Simulation summary

K2CuNiF6 (space group P4mm) by DFT-r2SCAN -> largest single-site spin moment (m_max) 1.770 μ_B
Fe2TiO5 (space group Cmc21) by revPBE -> largest single-site spin moment (m_max) 3.964 μ_B
ThCo2Ge2 (space group P4/nmm), spins alternating (100) planes by DFT-PBEsol (remark: doubtful) -> largest single-site spin moment (m_max) 0.000 μ_B
EuMnSe2 (space group Pnma) by PBE+U -> largest single-site spin moment (m_max) 6.720 μ_B
eskolaite (Cr2O3), +1% equibiaxial strain in (10-10) by DFT-r2SCAN -> largest single-site spin moment (m_max) 2.802 μ_B, strain energy per atom 2.157 meV atom⁻¹, average of the two in-plane principal stresses (tension taken as positive) 3.837 GPa [observed: unstrained Cr2O3 (corundum, R-3c): ordered moment = 2.8 μB (for Cr, neutron diffraction)]
LaLuNi2O6 (space group Imm2), ↑↓↑↓ spin stacking of (110) planes by DFT-PBEsol (remark: doubtful) -> largest single-site spin moment (m_max) 0.001 μ_B, spin polarization near E_F -17.36 %
VB2O4F (space group P32) by PBE+U -> largest single-site spin moment (m_max) 1.950 μ_B
TiWAl10 (space group P312) by DFT-PBEsol -> largest single-site spin moment (m_max) 0.001 μ_B
W3Co20B6 (space group Fm-3m) by DFT-PBE -> largest single-site spin moment (m_max) 0.920 μ_B
Co2Ag2AlAs (space group P3m1) by DFT-PBEsol (remark: doubtful) -> largest single-site spin moment (m_max) 0.000 μ_B
SrFe2F7 (space group C2) by PBE+U -> largest single-site spin moment (m_max) 4.410 μ_B
tetragonal Ruddlesden–Popper La4Ni3O10, +1.5% [001] uniaxial strain by revPBE (remark: doubtful) -> largest single-site spin moment (m_max) 0.003 μ_B
ordered MnSe0.5Te0.5 (space group P2/m) by DFT-PBE -> largest single-site spin moment (m_max) 4.064 μ_B
Y4CrCo2Ga16 (space group P4/mmm) by DFT-PBE -> largest single-site spin moment (m_max) 1.500 μ_B
VRuO3 (space group R3c) by DFT-r2SCAN -> largest single-site spin moment (m_max) 1.421 μ_B
CuAlCr4S8 (space group F-43m), +2% uniaxial strain along [111] by DFT-PBE -> largest single-site spin moment (m_max) 2.914 μ_B, strain energy per atom 2.595 meV atom⁻¹, uniaxial tensile stress (negative in compression) 2.464 GPa [observed: unstrained CuAlCr4S8 (F-43m): ordered moment = 2.2 μB (for Cr, 2 K, powder neutron diffraction)]